Calculated properties

Crystal & Space group & Case & lab value & Functional & Remark & Formation enthalpy [eV atom⁻¹] \\
\hline
VWO₅ & #38 & - & - & LDA & - & -2.7 \\
NaO₃Cl & #11 & - & NaO3Cl (P213): formation enthalpy -365.8 kJ/mol (298 K) & PBEsol+D3(BJ) & doubtful: it includes the strain energy of another functional's geometry & -0.8 \\
CuNiCl₄ & #65 & - & - & LAK & doubtful: it includes the strain energy of another functional's geometry & -1.0 \\
ordered GaP₀.₂₅As₀.₇₅ & #121 & - & - & LDA & - & -0.3 \\
Zr3Si3N8 & R3 & - & - & AM05 & doubtful: it includes the strain energy of another functional's geometry & -1.3 \\
ordered PtGe₀.₅Si₀.₅ & #26 & - & - & LDA & doubtful: it includes the strain energy of another functional's geometry & -0.6 \\
FeNiZnSn & #99 & - & - & PBE & - & 0.1 \\
YGe₂SbS₅ & - & free-standing 2D crystal & - & PBE & - & -0.7 \\
GaBNSb & Pmm2 & - & - & vdW-DF-C09 & - & 0.1 \\
In₃GaN₃As & #38 & - & - & PET-OMAD-S (machine-learned potential) & - & 0.0 \\
Zr₄Nb₂CN₅ & #6 & - & - & PBEsol & - & -1.6 \\
RuMoN2 & P-3m1 & - & - & PET-OMat-S (machine-learned potential) & - & 0.0 \\
Pb₃VO₅ & #140 & - & - & WC & doubtful: it includes the strain energy of another functional's geometry & -1.6 \\
LaFeO₃ & #167 & ferromagnetic configuration & LaFeO3 (Pnma): formation enthalpy -1374 kJ/mol, or -2.848 eV/atom (298 K) & WC & doubtful: it includes the strain energy of another functional's geometry & -2.5 \\
TiSn₄S₉Se & #156 & - & - & r2SCAN & doubtful: it includes the strain energy of another functional's geometry & -0.7 \\
Pb3C2Ge & P3m1 & - & - & LDA & doubtful: it includes the strain energy of another functional's geometry & 1.2 \\
Zn₄SSeTe₂ & #6 & - & - & PBEsol & - & -0.5 \\
CoAgSi₂ & #31 & - & - & PBE & - & 0.0 \\
MoGa₄ & #71 & - & - & PET-OMat-S (machine-learned potential) & - & 0.1 \\
YSc₃AlN₅ & #160 & - & - & r2SCAN & - & -1.9 \\
In₂GaBN₄ & #6 & - & - & LDA & doubtful: it includes the strain energy of another functional's geometry & -0.3 \\
Cs₃TaNb₂O₉ & #65 & - & - & SevenNet-0 (machine-learned potential) & - & -2.3 \\
Al₄N₃P & #6 & - & - & LDA & doubtful: it includes the strain energy of another functional's geometry & -1.2 \\
SrAlGe & #187 & - & - & LDA & - & -0.5 \\
NaLaHfSnO₆ & #216 & - & - & SevenNet-0 (machine-learned potential) & - & -2.6 \\
ordered Si₀.₅Sn₀.₅ & #8 & - & - & LDA & - & 0.1 \\
BiP & #186 & - & - & r2SCAN & - & 0.2 \\
La3LuO6 & Pm & - & - & PBE & - & -3.5 \\
WSbI & #187 & - & - & LDA & doubtful: it includes the strain energy of another functional's geometry & 0.4 \\
ordered AgCl₀.₅Br₀.₅ & #156 & - & - & vdW-DF-C09 & - & -0.5 \\
BaSrZr2O6 & Cmmm & - & - & LAK & doubtful: it includes the strain energy of another functional's geometry & -3.6 \\
Fe₄OF₇ & #7 & - & - & PBE+U & - & -2.5 \\